Simulation summary

vdW-DF-cx run on RbLi₂Br₃ (space group Immm, orthorhombic) finished: volume = 28 Å³ per atom
r2SCAN run on ZrTiN (space group C2/m, monoclinic) finished: volume = 14 Å³ per atom
PBEsol run on Ag₃PS₃ (space group R3c, rhombohedral) finished: volume = 20 Å³ per atom
PBEsol run on Mg2Sc4Sn3Si (space group Amm2) finished: volume = 21 Å³ per atom
PET-OMAD-S (machine-learned potential) run on Ag2AlGaSe4 (space group Pc) finished: volume = 24 Å³ per atom
PBEsol run on Y₂S₂Te (space group Immm, orthorhombic) (remark: doubtful: it relaxed to a cell whose proportions differ from the given one's by over 8%) finished: volume = 29 Å³ per atom
PET-OMAD-S (machine-learned potential) run on Sc₂Nb₃C₄ (space group C2/m, monoclinic) finished: volume = 13 Å³ per atom
WC run on LaB8 (space group P6/mmm) finished: volume = 15 Å³ per atom
PET-OMAD-S (machine-learned potential) run on Ga₂AlB₂As₅ (space group R3m, rhombohedral) finished: volume = 19 Å³ per atom
PBEsol run on CdPbP₂ (space group I4̄2d, tetragonal) finished: volume = 27 Å³ per atom
HSE06 run on Li₂BrI (space group Cm, monoclinic) finished: volume = 29 Å³ per atom
r2SCAN run on A15 V₃Rh finished: volume = 13 Å³ per atom; vs measured: volume 13.54 Å³/atom (diffraction)
PBEsol run on Cu₂HgSnSeS₃ (space group Cm, monoclinic) finished: volume = 22 Å³ per atom
PET-OMat-S (machine-learned potential) run on IrPd₂Ge₄ (space group P1̄, triclinic) finished: volume = 17 Å³ per atom
r2SCAN run on Na3Ba3PBi2 (space group P-62m) finished: volume = 35 Å³ per atom
r2SCAN run on rock-salt columbium carbide finished: volume = 11 Å³ per atom; vs measured: volume 11.16 Å³/atom (diffraction)